Simulation summary

Task: estimate the r2SCAN+rVV10 result for the (11-20) surface of GeSb2Te [R3m].
Answer: γ_surf 0.7 J/m^2

Q: What does HSE06 give for Ba3 O1 Si1 [R-3, #148]?
A: The theoretical VBM–CBM gap is 0.0 eV.
Measurements on Ba3 O1 Si1 (orthorhombic inverse perovskite, Pnma) find a band gap of 0.62 eV (ceramic, 300 K, diffuse reflectance).

Q: What does linear response in r2SCAN give for B8 Mg3 Mo1 [P6/mmm, #191]?
A: The electron-phonon coupling constant is 0.56.

Q: What does HSE06 give for AgAs2 [P21/c]?
A: The magnetization M is 0.0 μ_B/atom.

Task: estimate the HSE06+D3 result for Be1 Te2 Zn1 [I-42d, #122].
Answer: atomic volume 24 A^3/atom

Q: What does r2SCAN give for the (21-31) facet of Bi1 La6 S7 [R3, #146]?
A: The γ_surf is 0.6 J/m^2.

Q: What does phonons at Γ and the response to a field (r2SCAN+rVV10) give for Au1 Cd1 Cu1 Si1 Te4 [Pc, #7]?
A: The static dielectric constant εs (AMSET input) is 13.6 and the effective polar optical phonon energy ħω_po is 14 meV.

Q: What does r2SCAN give for L10 NiPd [P4/mmm, #123]?
A: The magnetization M is 0.6 μ_B/atom.

Q: What does HSE06, on the structure from r2SCAN+U, of the electrons alone, at long wavelengths give for As2 Ni1 O4 [P4_2/mbc, #135]?
A: The birefringence δ is 0.133 and the refractive index n is 1.977.

Q: What does rev-vdW-DF2 give for (NO2)SbF6 [Cmmm]?
A: The atomic volume is 14 A^3/atom.

Q: What does r2SCAN+U give for Mg1 O4 Si1 V1 [Pnma, #62] (remark: without scattering by spins)?
A: The lattice thermal conductivity along the a axis at room temperature from the Boltzmann transport equation with r2SCAN+U is 7.65 W/m-K, the lattice thermal conductivity along the b axis at room temperature (BTE, r2SCAN+U) is 12.02 W/m-K, the κph ∥ c (300 K, BTE, r2SCAN with Hubbard U) is 15.64 W/m-K, the largest principal value of the r2SCAN+U BTE lattice thermal conductivity tensor at room temperature is 15.64 W/m-K and the average κL at room temperature without isotope scattering (r2SCAN+U, phonon BTE) is 11.93 W/m-K.

Task: estimate the r2SCAN result for the (100) surface of CaBe2Ge2 [P4/nmm].
Answer: γ_surf 1.0 J/m^2

Q: What does HSE06 give for B1 Ir2 [P4_2/mnm, #136]?
A: The magnetization M is 0.2 μ_B/atom.

Task: estimate the Boltzmann equation in PET-MAD, on a structure that the potential relaxed and DFT didn't result for S4 Se1 Sn5 [Cmc2_1, #36] (temperature: 300).
Answer: wave-like tunneling fraction of κL at room temperature from the Boltzmann transport equation with a machine learning potential 12.41 %, relative weight of the four-phonon channel in the scattering of phonons that carry heat, from MLIP-based Boltzmann transport at room temperature 9.2 %, phonon mean free path at 50% cumulative lattice thermal conductivity at room temperature (BTE, machine-learning potential) 22.4 nm, MLIP lattice thermal conductivity in the a direction at room temperature from the phonon BTE 3.03 W/m-K, BTE-calculated LTC along the b axis at room temperature using a machine-learning force field (MLFF) 0.79 W/m-K and c-axis lattice thermal conductivity at room temperature from the Boltzmann transport equation with a machine-learned potential 1.84 W/m-K

Q: What does Boltzmann equation in PET-OMat, on a structure that the potential relaxed and DFT didn't give for Ni1 O1 [Fm-3m, #225] (temperature: 300, grain: 20)?
A: The wave-like tunneling fraction of κL at room temperature from the Boltzmann transport equation with a machine learning potential is 1.00 %, the relative weight of the four-phonon channel in the scattering of phonons that carry heat, from MLIP-based Boltzmann transport at room temperature is 15.0 %, the phonon mean free path at 50% cumulative lattice thermal conductivity at room temperature (BTE, machine-learning potential) is 152.6 nm, the MLIP lattice thermal conductivity in the a direction at room temperature from the phonon BTE is 32.43 W/m-K, the BTE-calculated LTC along the b axis at room temperature using a machine-learning force field (MLFF) is 32.43 W/m-K and the c-axis lattice thermal conductivity at room temperature from the Boltzmann transport equation with a machine-learned potential is 32.43 W/m-K.
As measured, Ni1 O1 (Fm-3m) has a thermal conductivity of 45 W/(m K) (298 K) and a thermal conductivity of 30 W/(m K) (300 K).

Q: What does r2SCAN+rVV10 give for the (110) surface of rock-salt SnTe [Fm-3m]?
A: The γ_surf is 0.4 J/m^2.

Q: What does r2SCAN+rVV10 give for O5 V2 [P4/n, #85]?
A: The formation energy per atom is -2.5 eV atom⁻¹.
When O5 V2 (Pmmn) is measured, the formation enthalpy is -370.6 kcal/mol, or -2.296 eV/atom (298.15 K).

Q: What does r2SCAN give for Ca2 Ir1 O4 [P-62m, #189] (remark: the magnetic order is undecided)?
A: The site magnetic moment (max.) is 0.45 Bohr magnetons, the saturation magnetisation μ_0M_s is 0.05 T, the magnitude of the spin polarisation P at the Fermi energy is 41 % and the E(lowest non-FM order) − E(FM) is -4 meV per magnetic atom.

Q: What does PBEsol give for C5 Mo2 V4 [C2/m, #12]?
A: The magnetization M is 0.0 μ_B/atom.

Task: estimate the r2SCAN result for Lu2In2Te3Se [R-3m].
Answer: atomic volume 32 A^3/atom

Task: estimate the r2SCAN result for chalcopyrite TlAgS2.
Answer: shear modulus 13 GPa and Young's modulus 36 GPa

Task: estimate the r2SCAN result for Ga2CN [P-4m2].
Answer: mass per unit volume 5.76 g/cm3, decomposition energy (negative if stable) 478 meV per atom, E_coh 4.37 eV atom⁻¹ and total DOS at the Fermi energy 0.23 per eV per atom

Q: What does r2SCAN+U, with HSE06's ε∞ give for Cr1 Ge2 Li6 Mg3 O12 [P1, #1]?
A: The maximum thickness-mode coupling k_t² for longitudinal bulk acoustic waves is 15.1 %, the maximum piezoelectric voltage constant g33 is 180.7 mV m/N, the (e31,f²/ε)_max is 13.6 GPa and the highest piezoelectric coupling k² for thickness-shear vibration is 17.9 %.

Task: estimate the AMSET without the carriers' screening of phonons (r2SCAN's bands fitted to HSE06's, with spin-orbit coupling) result for Au3 Ta1 Te4 [P-43m, #215] (temperature: 900, bands: hse06, carriers: electrons, doping: 19).
Answer: n-type Seebeck coefficient S (10¹⁹ cm⁻³, 900 K, AMSET) -630 μV/K, maximum n-type power factor at 900 K (AMSET) 18.5 μW/(cm K²), (S²σ)_max along the best-performing axis (n-type, T = 900 K, AMSET) 18.5 μW/(cm K²), n-type power factor anisotropy at 900 K (AMSET, best-axis peak over worst-axis value at the same doping) 1.0 and peak n-type ZT at 900 K with an assumed lattice thermal conductivity 1.23